Computed values

PBE+D3(BJ) gives VTi₂Se₃Te₃ [P3m1, #156] (on the lattice of Hf2VSe3Te3) an average DOS within approximately ±0.2 eV of the Fermi level of 0.506 states/eV per atom, a spin polarization near the Fermi level of 41.12 % and a highest spin magnetic moment among all atomic sites of 1.294 μB. PET-OMAD-S+D3(BJ) (machine-learned potential) gives niobium oxytrichloride (NbOCl₃) [P4₂/mnm, #136] (-1.2% biaxial strain in the (001) plane) a V/N of 21.0 A^3/atom. When unstrained NbOCl3 (P42/mnm) is measured, the volume is 23.40 Å³/atom (diffraction). PBE predicts that wurtzite boron phosphide [P6₃mc, #186] (-1% biaxial strain in the (0001) plane) has a relative change in the (0001) interplanar spacing of 0.110 %. PET-OMAD-S (machine-learned potential) gives TiFeLa₂S₆ [Fm-3m, #225] (at 4.5 GPa) a V/N of 18.1 A^3/atom. PET-MAD-S 1.6+D3(BJ) (machine-learned potential) gives Ca3BiTaO7 [I4mm] a V/N of 15.8 A^3/atom. PBEsol gives ordered Ga₀.₂₅Al₀.₇₅As [Cc, #9] a V/N of 22.9 A^3/atom. PBE+U predicts that Al₂CuGd [R-3m, #166] has a V/N of 18.5 A^3/atom. PBEsol predicts that ordered Ge₀.₇₅Si₀.₂₅O₂ [Cmmm, #65] (+2% biaxial strain in the (001) plane) has a maximum first-shell bond length around germanium of 1.971 angstrom and a relative change in the (001) interplanar spacing of -1.102 %. LDA gives tetragonal YLiO₂ (remark: doubtful) a hole conductivity effective mass (directional harmonic mean) of 0.916 mₑ. RPBE predicts that Zn₃Hg₃SSe₅ [P3m1, #156] has a V/N of 27.2 A^3/atom. PBEsol predicts that PbSi₂N₄ [I-42d, #122] (remark: doubtful: it includes the strain energy of another functional's geometry) has an enthalpy of formation of -0.49 eV/atom. GLLB-SC gives zinc-blende SiGe [F-43m] an electron effective mass of 0.27 mₑ. PBEsol gives GaBPSb [Pmm2, #25] (remark: without LO-TO splitting) a highest-frequency Γ mode without LO–TO splitting of 706 cm-1. PBE predicts that MnMg₄O₅ [R-3m, #166] (+1.6% uniaxial strain along [0001]) has a mean strain normal to the load axis of -0.279 %. PBEsol gives ordered Al₁.₅Ga₀.₅O₃ [R3, #146] (+1% biaxial strain in the (0001) plane) a lattice parameter a of 4.881 angstrom, a c lattice constant of 13.05 angstrom, a ρ of 4.565 g/cm^3, an avg. NN distance r_NN of 1.884 angstrom, a shortest O–neighbor distance in the first coordination shell of 1.878 angstrom and a maximum first-shell bond length around oxygen of 2.104 angstrom. r2SCAN gives TaZrPb₂O₆ [P4/mmm, #123] an average DOS within approximately ±0.2 eV of the Fermi level of 0.392 states/eV per atom. r2SCAN predicts that Au3Cu3Sn2 [P-6m2] (+2% biaxial strain in the (0001) plane) has a relative change in the (0001) interplanar spacing of -2.170 %. optB86b-vdW predicts that MgZr2N3Cl [P4/mmm] has a V/N of 13.7 A^3/atom. revPBE gives In₂CuCo [P-6m2, #187] (at 12 GPa) an average DOS within approximately ±0.2 eV of the Fermi level of 0.629 states/eV per atom, a spin polarization near the Fermi level of -30.61 % and a highest spin magnetic moment among all atomic sites of 0.631 μB. rev-vdW-DF2 predicts that SnMoTe4 [P2/m] has an average DOS within approximately ±0.2 eV of the Fermi level of 0.663 states/eV per atom. PBE predicts that ordered Hf₀.₅Ti₀.₅O₂ [Pmmm, #47] (+6.75% shear strain between [100] and [010]) has an avg. NN distance r_NN of 2.007 angstrom, a shortest Ti–neighbor distance in the first coordination shell of 1.958 angstrom and a maximum first-shell bond length around titanium of 2.064 angstrom. MACE-MPA-0+D3(BJ) (machine-learned potential) predicts that baddeleyite titanium dioxide has a V/N of 9.7 A^3/atom. In experiments on it, the volume is 8.68 Å³/atom (diffraction). PBE predicts that VNbTaN₃ [P-6m2, #187] (P-6m2 order with 0% unlike pairs) has a ρ of 9.912 g/cm^3, an avg. NN distance r_NN of 2.178 angstrom, a lattice parameter a of 2.901 angstrom and a c lattice constant of 16.86 angstrom. LDA gives ZnF2 [P3121] an electron effective mass of 0.50 mₑ.